First-principles data

EuTl2 (P63/mmc) | r²SCAN | volume per atom: 30.0 A^3/atom; vs measured: volume 29.14 Å³/atom (diffraction)
α-BaZn2As2 | r²SCAN | magnetization M: 0.00 μ_B/atom
Cs2NaHoI6 (I4/m) | r2SCAN+rVV10 | mass density: 4.61 g cm⁻³ | decomposition energy ΔE_d (compound minus competing phases): 2 meV/atom
PbCuF8 (C2/m) | HSE06 | calculated band gap: 2.14 eV
Gd2NiCu3 (Pmc21) | GGA-PBE | modulus of elasticity in shear: 23 GPa | modulus of elasticity: 63 GPa
chalcopyrite MgSiAs2 | r²SCAN | magnetization M: 0.00 μ_B/atom
Zr2FeP2 (C2/m) | r²SCAN | largest atom-resolved magnetic moment: 1.44 Bohr magnetons | magnetization: 0.00 T | abs((N_↑ − N_↓)/(N_↑ + N_↓)) at E_F: 0.0 % | ferromagnetic stabilization energy relative to the lowest competing magnetic order: -125.5 meV per magnetic atom
LiAgAs2S4 (P1) | r²SCAN | formation energy per atom: -0.42 eV atom⁻¹
TiMnB (P-62m) | r²SCAN | volume per atom: 10.9 A^3/atom
V3SiB5 (Cmcm) | GGA-PBE | magnetization M: 0.00 μ_B/atom
NaYPt (F-43m) | GGA-PBE | magnetization M: 0.00 μ_B/atom
V3Fe3BeB2 (P-62m) | GGA-PBE | formation energy per atom: -0.46 eV atom⁻¹
Tb3ScS6 (R3) | HSE06 (remark: 4f levels left out) | calculated direct band gap: 3.38 eV
V3Cr2B12 (R-3m) | r²SCAN | modulus of elasticity in shear: 232 GPa | modulus of elasticity: 530 GPa
Co2VO4(AsO4) (Amm2), element: Li | r2SCAN+U | average binding energy E_b of Li in the voids of the host lattice: 4.14 eV atom⁻¹ | average Li intercalation voltage: 4.14 V | volumetric strain ΔV/V_0 due to filling with Li: 4.3 % | lithium uptake in atoms per formula unit: 1 | energy of the Li-filled structure relative to competing phases: 51 meV/atom
CrV(BO3)2 (R-3) | r²SCAN | formation energy per atom: -2.58 eV atom⁻¹
AlTaO4 (P2/c) | r²SCAN | mass density: 7.50 g cm⁻³ | decomposition energy ΔE_d (compound minus competing phases): 8 meV/atom | cohesive energy per atom: 7.02 eV atom⁻¹; vs measured: AlTaO4 (alumotantite, Pbcn): density 7.47 g/cm³
B2 TaRu (Pm-3m), no spin | r²SCAN | volume per atom: 15.7 A^3/atom; vs measured: TaRu (Pm-3m): volume 16.19 Å³/atom (diffraction)
Sc2CI2 (Ibam) | r2SCAN+rVV10 | magnetization M: 0.00 μ_B/atom
ZrTa2V6 (P-3m1) | GGA-PBE | formation energy per atom: -0.04 eV atom⁻¹
Na2H2F3(HF2) (P2) | HSE06 | calculated direct band gap: 8.19 eV | mass density: 2.03 g cm⁻³ | decomposition energy ΔE_d (compound minus competing phases): 67 meV/atom
Cs2S2O6 (P63mc) | r2SCAN+rVV10 | calculated band gap: 6.06 eV
K2TcI6 (I4/m) | r2SCAN+rVV10 | bulk modulus K: 16 GPa
RaYMn2O5 (P4/mmm) | r²SCAN | calculated band gap: 0.00 eV